Simulation summary

compound & symmetry & case & experimental value & theory & result \\
\hline
MgHg$_{2}$ & I4/mmm & (110) face & - & DFT-r2SCAN & surface energy 0.34 J/m² \\
Mg$_{3}$VO$_{4}$ & I4/mmm & - & - & r2SCAN+U & formation energy -2.80 eV per atom \\
YAsSe & Pnma & - & - & DFT-r2SCAN & magnetic moment 0.00 μB per atom \\
PtSe$_{2}$ & P6$_{3}$/m & - & PtSe2 (P-3m1): volume 20.18 Å³/atom (diffraction) & DFT-HSE06 & volume 21.7 Å³ per atom \\
La$_{2}$MgO$_{4}$ & Cmce & - & - & PBE0 & calculated band gap 5.57 eV \\
Sr2TiVO6 & I4/mmm & - & - & r2SCAN+U & bulk modulus 182 GPa \\
Pt$_{3}$GeO$_{8}$ & C2/m & - & - & DFT-HSE06 & calculated least direct gap 1.84 eV; density 10.57 g/cm³ \\
Ba$_{3}$WO$_{6}$ & C2/c & - & - & r2SCAN+U & shear modulus 37 GPa; Young's modulus 97 GPa \\